First-principles data

At the DFT-PBEsol level, IrRhAl2 [P4/mmm] shows a c13 of 177.8 GPa, a c33 of 342.1 GPa, a c44 of 129.6 GPa, a Voigt-Reuss-Hill Poisson ratio ν_VRH of 0.305, a longitudinal acoustic velocity (polycrystalline average) of 5.810 km s⁻¹ and a vt (polycrystal) of 3.079 km s⁻¹.
According to DFT (LDA), GaCsF₄ [I4̄m2, No. 119] has a c13 of 28.72 GPa, a c33 of 42.70 GPa, a c44 of 21.47 GPa, a Voigt-Reuss-Hill Poisson ratio ν_VRH of 0.353, a longitudinal acoustic velocity (polycrystalline average) of 3.305 km s⁻¹ and a vt (polycrystal) of 1.575 km s⁻¹.
At the PBE+D3(BJ) level, Al3As2Sb [I-4m2] shows a c13 of 49.92 GPa, a c33 of 96.61 GPa, a c44 of 45.91 GPa, a Voigt-Reuss-Hill Poisson ratio ν_VRH of 0.271, a calculated Vickers hardness (empirical relation) of 5.397 GPa and a longitudinal acoustic velocity (polycrystalline average) of 5.370 km s⁻¹.
At the DFT-PBEsol level, Al₂NiNb [I4̄m2, No. 119] shows a c13 of 116.3 GPa, a c33 of 200.4 GPa, a c44 of 50.90 GPa and a Voigt-Reuss-Hill Poisson ratio ν_VRH of 0.355.
According to DFT (r2SCAN), InScN₂ [R3̄m, No. 166] has a c13 of 96.99 GPa, a c33 of 393.5 GPa and a c44 of 107.8 GPa.
According to DFT-PBEsol, AlScGa₂O₆ [R3̄, No. 148] has a c13 of 84.58 GPa, a c33 of 276.3 GPa, a c44 of 76.88 GPa, a Voigt-Reuss-Hill Poisson ratio ν_VRH of 0.267, a longitudinal acoustic velocity (polycrystalline average) of 7.959 km s⁻¹ and a vt (polycrystal) of 4.485 km s⁻¹.
According to GFN1-xTB (tight binding), 2H-WSe₂ has a c13 of 11.90 GPa, a c33 of 77.27 GPa, a c44 of 17.54 GPa and a Voigt-Reuss-Hill Poisson ratio ν_VRH of 0.207. Experimentally, WSe2 (2H, P63/mmc) has a C33 of 52.1 GPa (few layers, 300 K, Raman spectroscopy with linear chain analysis) and a C44 of 18.6 GPa (few layers, 300 K, Raman spectroscopy with linear chain analysis).
According to DFT-PBE, ZnSiN₂ [R3m, No. 160] has a c13 of 80.69 GPa, a c33 of 341.0 GPa and a c44 of 75.40 GPa.
According to DFT-PBEsol, CoRu₂Nb [P4/mmm, No. 123] has a c13 of 234.3 GPa, a c33 of 389.2 GPa, a c44 of 187.6 GPa, a direction-averaged ωp of 6.696 eV, an unscreened plasma energy in the basal plane of 6.731 eV and an ωp ∥ c of 6.625 eV.
According to DFT-PBEsol, Al₂PAs [R3m, No. 160] has a c13 of 42.20 GPa, a c33 of 153.4 GPa and a c44 of 37.41 GPa.
At the r²SCAN+rVV10 level, TiHfPb₂O₆ [P4mm, No. 99] shows a c13 of 93.08 GPa, a c33 of 149.6 GPa, a c44 of 39.68 GPa, a Voigt-Reuss-Hill Poisson ratio ν_VRH of 0.313, a longitudinal acoustic velocity (polycrystalline average) of 4.793 km s⁻¹ and a vt (polycrystal) of 2.502 km s⁻¹.